[PET-MAD-S 1.6 (machine-learned potential)] tetragonal SrMg2InGe (space group I4mm): bulk modulus = 41 GPa
[Stillinger-Weber (force field)] rhombohedral CdHg2Zn2S5 (space group R3m): bulk modulus = 81 GPa
[rVV10] trigonal La2CCl2 (space group P-3m1): bulk modulus = 37 GPa
[MACE-MPA-0 (machine-learned potential)] orthorhombic IrCr2AsO8 (space group Cmmm): bulk modulus = 209 GPa
[PET-OMat-S (machine-learned potential)] NbMoF6 (space group Fm-3m): bulk modulus = 83 GPa
[DFT-PBEsol] orthorhombic VCu2 (space group Immm): bulk modulus = 187 GPa
[MACE-MPA-0 (machine-learned potential)] orthorhombic In3BSb4 (space group Amm2): bulk modulus = 46 GPa
[DFT-r2SCAN] tetragonal Bi3O4Cl (space group P4/mmm): bulk modulus = 72 GPa
[MACE-MPA-0 (machine-learned potential)] IrCo5Ni4 (space group P3m1): bulk modulus = 214 GPa
[DFT-PBEsol] monoclinic Ca2Sc3O6 (space group C2/m): bulk modulus = 133 GPa
[DFT-PBEsol] W3C (space group Pnma), on the lattice of Cr3C: bulk modulus = 1052 GPa
[PET-MAD-S 1.6+D3(BJ) (machine-learned potential)] monoclinic C6Br6 (space group P2_1/c): bulk modulus = 13 GPa [lab value: bulk modulus 9.1 GPa (experimental value quoted from Vaidya and Kennedy 1971)]
[PET-OMat-S (machine-learned potential)] orthorhombic Sc6Ru3Pt2 (space group Immm): bulk modulus = 116 GPa
[PET-OMat-S (machine-learned potential)] Ag3ZrSe4 (space group Pc): bulk modulus = 24 GPa
[SevenNet-l3i5 (machine-learned potential)] tetragonal Mn6CoNi3 (space group P4mm): bulk modulus = 165 GPa
[PET-MAD-S 1.6 (machine-learned potential)] rhombohedral Al7PAs6 (space group R3m): bulk modulus = 70 GPa
[PET-OMat-S (machine-learned potential)] monoclinic Ag8Cu (space group C2/m): bulk modulus = 89 GPa
[DFT-r2SCAN] monoclinic AlTa2W8 (space group C2/m): bulk modulus = 270 GPa
[DFT-r2SCAN] tetragonal Sc2FeZn4Ge2 (space group I4/mmm), lattice fixed to that of Sc2FeAl4Ge2: bulk modulus = 92 GPa
[DFT-PBEsol] tetragonal Sr2IrPt3In4 (space group P-4m2): bulk modulus = 94 GPa
[PET-OMat-S (machine-learned potential)] La3Ru2Si3 (space group C2/m): bulk modulus = 64 GPa
[MACE-MPA-0 (machine-learned potential)] orthorhombic Ca2HfNb3Ir4 (space group C222): bulk modulus = 121 GPa
[DFT-PBEsol] cubic Si3Sb4 (space group P-43m): bulk modulus = 49 GPa
[DFT-PBEsol] monoclinic Sr2MnWO6 (space group P2_1/c) (remark: not the ground state): bulk modulus = 119 GPa
[SevenNet-l3i5 (machine-learned potential)] orthorhombic Ca4RhAl3 (space group Pmm2): bulk modulus = 38 GPa
[DFT-PBEsol] CoGe2 (space group C2/m): bulk modulus = 141 GPa
[PET-OMat-S (machine-learned potential)] triclinic Cu2ZnTiS2Se2 (space group P1): bulk modulus = 70 GPa
[MACE-MPA-0 (machine-learned potential)] Ga2AlAs3 (space group Cm): bulk modulus = 72 GPa
[DFT-r2SCAN] tetragonal Cu9Hg2Ge (space group P4/mmm), lattice fixed to that of Cu9Zn2Ge: bulk modulus = 222 GPa
[PET-OMat-S (machine-learned potential)] monoclinic Cr9Ir (space group C2/m): bulk modulus = 210 GPa
[r²SCAN+D3(BJ)] monoclinic Te2AsPCl2 (space group Cm): bulk modulus = 22 GPa
[PET-MAD-S 1.6 (machine-learned potential)] rhombohedral Ga8PAs4Sb3 (space group R3m): bulk modulus = 59 GPa